Computed values

At the G0W0+BSE level, C1 Cl1 N1 in Pmmn (cell parameters taken from CBrN) shows an EB of the lowest-lying direct exciton of 4.000 eV, a lowest bright exciton energy of 6.649 eV and a refractive index at 589 nm including excitonic effects of 1.523. According to HSE06+BSE, LuAlB2O6 in R-3 (+0.8% biaxial strain in the (0001) plane) (remark: doubtful) has an EB of the lowest-lying direct exciton of 2.413 eV, a lowest bright exciton energy of 5.582 eV, a photon energy at which the absorption coefficient reaches 10 μm⁻¹ of 6.160 eV, a reflectivity at 589 nm of 9.269 % and a 589 nm refractive index of 1.875. According to G0W0+BSE, CsAgO2 in Cmcm has an EB of the lowest-lying direct exciton of 2.015 eV and a lowest bright exciton energy of 3.506 eV. According to G0W0+BSE, carbon dioxide in P4_2/mnm (starting from the P42/mnm structure) has an EB of the lowest-lying direct exciton of 4.880 eV and a refractive index at 589 nm including excitonic effects of 1.430. In the lab, CO2 (cubic) shows a refractive index of 1.4 (at 589 nm, solid CO2). At the HSE06+BSE level, C6H11NO5 in P1 (pressurized to 1 GPa) shows an EB of the lowest-lying direct exciton of 3.026 eV, a lowest bright exciton energy of 4.899 eV and a refractive index at 589 nm including excitonic effects of 1.672. At the HSE06+BSE level, phosphorus(III) fluoride in P6_3mc (pressurized to 4 GPa) shows an EB of the lowest-lying direct exciton of 2.027 eV, a lowest bright exciton energy of 5.575 eV and a refractive index at 589 nm including excitonic effects of 1.624. According to HSE06+BSE, La2 O6 Pb1 Zr1 in R3 (remark: doubtful) has an EB of the lowest-lying direct exciton of 0.538 eV, a lowest bright exciton energy of 3.718 eV, a photon energy at which the absorption coefficient reaches 10 μm⁻¹ of 3.624 eV, a reflectivity at 589 nm of 15.30 % and a 589 nm refractive index of 2.285. At the HSE06+BSE level, C4H6O2 in Fdd2 shows an EB of the lowest-lying direct exciton of 2.468 eV and a refractive index at 589 nm including excitonic effects of 1.618. At the G0W0+BSE level, Mo1 O5 Sr2 in I4mm (cell parameters taken from Ba2MoO5) shows an EB of the lowest-lying direct exciton of 2.258 eV, a lowest bright exciton energy of 3.130 eV and a refractive index at 589 nm including excitonic effects of 1.833. At the HSE06+BSE level, As2 Mg2 O8 Pb1 in R-3 shows an EB of the lowest-lying direct exciton of 0.853 eV, a lowest bright exciton energy of 4.664 eV and a refractive index at 589 nm including excitonic effects of 2.055. At the HSE06+BSE level, ferroelectric LiNbO3 in R3c (+2.25% shear strain between [0001] and [11-20]) shows an EB of the lowest-lying direct exciton of 0.611 eV and a refractive index at 589 nm including excitonic effects of 2.357. Experimentally, unstrained LiNbO3 (R3c) has a refractive index of 2.2 (at 1550 nm). According to HSE06+BSE, Ca1 F5 Ga1 in Immm has an EB of the lowest-lying direct exciton of 1.987 eV, a lowest bright exciton energy of 6.687 eV and a refractive index at 589 nm including excitonic effects of 1.428. According to G0W0+BSE, BaSnF6 in Fm-3m (-1.6% biaxial strain in the (111) plane) has an EB of the lowest-lying direct exciton of 3.316 eV, a lowest bright exciton energy of 7.901 eV and a refractive index at 589 nm including excitonic effects of 1.357. At the HSE06+BSE level, H8 N2 S2 Si4 in C2/c (under biaxial strain of -3% in the (100) plane) shows an EB of the lowest-lying direct exciton of 1.197 eV, a lowest bright exciton energy of 3.666 eV and a refractive index at 589 nm including excitonic effects of 2.018. According to HSE06+BSE, CH4N2Se in P-42_1m has an EB of the lowest-lying direct exciton of 2.161 eV and a lowest bright exciton energy of 3.491 eV. According to HSE06+BSE, CS2 in Pbcn (at 2 GPa) has an EB of the lowest-lying direct exciton of 1.552 eV. According to G0W0+BSE, Ca1 O6 Sr1 Ti2 in I-42m (pressurized to 4 GPa) has an EB of the lowest-lying direct exciton of 0.490 eV and a refractive index at 589 nm including excitonic effects of 2.381. At the HSE06+BSE level, trirutile magnesium ditantalate shows an EB of the lowest-lying direct exciton of 0.447 eV and a refractive index at 589 nm including excitonic effects of 2.320. Measurements on MgTa2O6 (P42/mnm) find a refractive index of 2.07 (in the basal plane, direct focusing in a polarizing microscope). According to HSE06+BSE, sulfuryl dichloride in Fdd2 (pressurized to 2 GPa) has an EB of the lowest-lying direct exciton of 2.623 eV, a lowest bright exciton energy of 5.011 eV and a refractive index at 589 nm including excitonic effects of 1.798. According to HSE06+BSE, C8H6Cl4 in P-1 has an EB of the lowest-lying direct exciton of 1.510 eV, a lowest bright exciton energy of 2.828 eV and a refractive index at 589 nm including excitonic effects of 1.914. At the HSE06+BSE level, zinc tantalate in C2 (under biaxial strain of +2.4% in the (001) plane, other dimensions fixed) shows an EB of the lowest-lying direct exciton of 0.912 eV, a lowest bright exciton energy of 4.909 eV and a refractive index at 589 nm including excitonic effects of 2.159. According to HSE06+BSE, Cs1 O5 Rb1 Sb2 in P1 has an EB of the lowest-lying direct exciton of 1.559 eV, a lowest bright exciton energy of 3.194 eV and a refractive index at 589 nm including excitonic effects of 2.030. According to HSE06+BSE, C3H12GaN in R3m has an EB of the lowest-lying direct exciton of 2.053 eV, a lowest bright exciton energy of 4.939 eV and a refractive index at 589 nm including excitonic effects of 1.690. According to HSE06+BSE, C2H7NS in Cc has an EB of the lowest-lying direct exciton of 1.096 eV, a lowest bright exciton energy of 4.279 eV and a refractive index at 589 nm including excitonic effects of 1.845. At the HSE06+BSE level, C4H8N3O4P in P1 shows an EB of the lowest-lying direct exciton of 1.909 eV, a lowest bright exciton energy of 2.995 eV and a refractive index at 589 nm including excitonic effects of 1.833. At the HSE06+BSE level, β-KrF2 in P42/mnm (at 2 GPa) shows an EB of the lowest-lying direct exciton of 4.337 eV and a lowest bright exciton energy of 4.566 eV. According to HSE06+BSE, thortveitite-type magnesium diarsenate (+1% uniaxial strain parallel to [010]) has an EB of the lowest-lying direct exciton of 0.760 eV, a lowest bright exciton energy of 4.609 eV, a photon energy at which the absorption coefficient reaches 10 μm⁻¹ of 4.483 eV, a reflectivity at 589 nm of 8.651 % and a 589 nm refractive index of 1.833. According to HSE06+BSE, ScInSi2O7 in Imma (-3% biaxial strain in the (001) plane, other dimensions held) has an EB of the lowest-lying direct exciton of 0.693 eV and a refractive index at 589 nm including excitonic effects of 2.016. According to HSE06+BSE, Li2ZnBr2I2 in P1 (+1% uniaxial strain along [010]) has an EB of the lowest-lying direct exciton of 0.662 eV, a lowest bright exciton energy of 3.884 eV and a refractive index at 589 nm including excitonic effects of 2.051. According to HSE06+BSE, tetragonal lanthanum orthovanadate in I4_1/amd (+2% strain along [100], no Poisson relaxation) (remark: doubtful) has an EB of the lowest-lying direct exciton of 1.140 eV, a lowest bright exciton energy of 3.916 eV and a refractive index at 589 nm including excitonic effects of 2.105. According to G0W0+BSE, C8H10N2 in P2_1/c (pressurized to 2 GPa) has an EB of the lowest-lying direct exciton of 2.149 eV, a lowest bright exciton energy of 6.992 eV and a refractive index at 589 nm including excitonic effects of 1.675. At the HSE06+BSE level, Cl3 F3 Ge1 Si1 in C2/m (pressurized to 4 GPa) shows an EB of the lowest-lying direct exciton of 1.146 eV, a lowest bright exciton energy of 5.205 eV and a refractive index at 589 nm including excitonic effects of 1.782.